First-principles data

Crystal  Symmetry  Case  measured  Method  Remark  Result
orthorhombic Pt3Cu7  Amm2, no. 38  lattice fixed to that of Pt3Au7  -  PBEsol  doubtful: a control may not isolate what it is meant to, or may not be quite as described  density of electronic states g(E) within roughly 0.2 eV on either side of the Fermi level 0.465 states/eV per atom
La2CrRu3P4  P-4m2  -  -  MS1  -  net spin moment 0.33 μ_B/atom
FeGaIn  Pmmm  -  -  PBEsol  -  density of electronic states g(E) within roughly 0.2 eV on either side of the Fermi level 0.741 states/eV per atom; mean carrier speed at the Fermi energy 3.966 10⁵ m/s; highest spin moment of any atom 0.117 μ_B
CoSc2O  R-3m  -  -  SOGGA  -  density of electronic states g(E) within roughly 0.2 eV on either side of the Fermi level 0.675 states/eV per atom; mean carrier speed at the Fermi energy 3.142 10⁵ m/s
triclinic Si2S3Se  P-1, no. 2  P-1 ordering, 0% unlike pairs  -  LDA  doubtful: it includes the strain energy of another functional's geometry  energy relative to the ordered Cm structure -1.727 meV atom⁻¹
Ruddlesden-Popper Sr2TiO4  I4/mmm  -  volume = 13.58 Å³/atom (diffraction)  SOGGA11  -  volume per atom 14.3 Å³ per atom
cubic MgNbFe2  Fm-3m, no. 225  -  -  AM05  -  volume per atom 13.3 Å³ per atom
rhombohedral cesium hexachloroantimonate(V) (CsSbCl6)  R-3m, no. 166  -  -  WC  -  calculated VBM–CBM gap 1.84 eV